DFT results

When unstrained HgS (F-43m) is measured, the volume is 25.05 Å³/atom (diffraction). Calculations on wurtzite HgS [P63mc] (-2.4% uniaxial strain along [11-20]) with BLYP yield a volume per atom of 28.7 Å3/atom.
With optB88-vdW, we obtain for FeC2N2S2 [P-1] (+1.6% biaxial strain in the (001) plane) a net magnetic moment μ of 0.00 μB/atom.